Calculated properties

Task: estimate the r2SCAN meta-GGA result for TaNbSiGe in Pmm2.
Answer: density of states within about 0.2 eV of the Fermi level 0.339 states/eV per atom

Task: estimate the DFT (PBEsol) result for ordered In0.5Ga0.25Al0.25N in Cm (remark: without LO-TO splitting).
Answer: highest zone-center phonon frequency 685 cm-1

Q: What does PBE+D3(BJ) give for BiVS4 in P-6m2 (spins alternating (10-10) planes)?
A: The net magnetic moment is 0.00 μB/atom.

Q: What does r2SCAN+rVV10 give for WSSe in P-3m1 (remark: doubtful: it includes the strain energy of another functional's geometry)?
A: The formation energy is -0.77 eV/atom.

Task: estimate the PET-MAD-S 1.6 (machine-learned potential) result for B5AlN6 in R3 (uniaxially strained by -1% along [0001]).
Answer: volume 6.5 Å³/atom

Q: What does PET-OMat-S (machine-learned potential) give for GeMo3C3Sn in P3m1?
A: The formation energy is 0.55 eV/atom.

Task: estimate the r2SCAN+D3(BJ) result for AsTe in Fm-3m.
Answer: volume 25.1 Å³/atom

Q: What does MACE-MPA-0 (machine-learned potential) give for ordered In0.5Al0.5N in P3m1 (+1.5% (0001) biaxial strain)?
A: The volume is 13.5 Å³/atom.

Q: What does SevenNet-0 (machine-learned potential) give for ordered PdSi0.5Ge0.5 in Pmc21?
A: The lowest optical phonon at the zone centre (negative if imaginary) is 52.68 cm⁻¹.

Task: estimate the DFT (PBEsol) result for GaAlAsSb in R3m (on the lattice of GaAlPSb).
Answer: mean electron effective mass 0.23 m_e

Q: What does GW (G0W0@PBEsol) give for CdCl2-type MgCl2?
A: The calculated band gap is 8.07 eV.
Measurements on it find a band gap of 9.2 eV.

Task: estimate the DFT (PBE) result for VTiO4 in Cmmm (on the lattice of GeTiO4).
Answer: net magnetic moment 0.17 μB/atom

Q: What does WC give for Fe7Co4Ni3 in P4/mmm (uniaxially strained by -2.25% along [001])?
A: The density of states within about 0.4 eV of the Fermi level is 0.981 states/eV per atom, the spin polarisation near the Fermi level is -67.40 % and the largest spin moment on one atom is 2.725 μB.

Task: estimate the rev-vdW-DF2 result for Ge2BiSbTe5 in Cm.
Answer: volume 32.9 Å³/atom

Task: estimate the DFT (PBE) result for ordered Ge1.5Si1.5N4 in Pm (uniaxially strained by +2% along [001]).
Answer: lattice constant a 7.864 Å, lattice constant b 3.011 Å, lattice constant c 8.058 Å, density 4.192 g/cm³, mean distance to the nearest neighbour 1.785 Å and shortest distance from N to its first shell of neighbours 1.753 Å

Q: What does PBE+D3(BJ) give for tetradymite-type Sb2SeTe2 (+1.6% (0001) biaxial strain)?
A: The volume is 30.1 Å³/atom.
In experiments on unstrained Sb2SeTe2 (R-3m), the volume is 30.32 Å³/atom (302 K, diffraction).

Task: estimate the rev-vdW-DF2 result for ordered GeS0.25Se0.75 in Pm (uniaxially strained by -1% along [010]).
Answer: energy relative to the unstrained cell 0.367 meV/atom and uniaxial stress, positive in tension -0.548 GPa

Task: estimate the HSE06 hybrid DFT result for a freestanding sheet of HfSnS2Se2 (isotropic in-plane strain of +3%).
Answer: calculated smallest direct gap 0.798 eV

Task: estimate the MACE-MPA-0 (machine-learned potential) result for TiWCo4 in R-3m (remark: without LO-TO splitting).
Answer: highest zone-center phonon frequency 367 cm-1

Q: What does DFT (PBE) give for ordered Mg0.5Zn0.5SnO3 in Cm?
A: The mean distance from the Mg site to its 4 nearest neighbours is 2.001 Å.

Task: estimate the AM05 result for InF3 in Pm-3m.
Answer: calculated smallest direct gap 3.767 eV
When InF3 (R-3c) is measured, the band gap is 8.2 eV.

Task: estimate the DFT (PBE) result for CaSc2Si2O8 in P-3c1 (-1.6% (0001) biaxial strain).
Answer: volume 14.6 Å³/atom

Q: What does DFT (PBE) give for ordered Ta0.5Nb0.5P2 in Cm (uniaxially strained by +1.5% along [100])?
A: The energy relative to the unstrained cell is 3.690 meV/atom and the uniaxial stress, positive in tension is 4.960 GPa.

Q: What does PET-OMat-S (machine-learned potential) give for TaNbTe8 in P422?
A: The lowest optical phonon at the zone centre (negative if imaginary) is 59.54 cm⁻¹.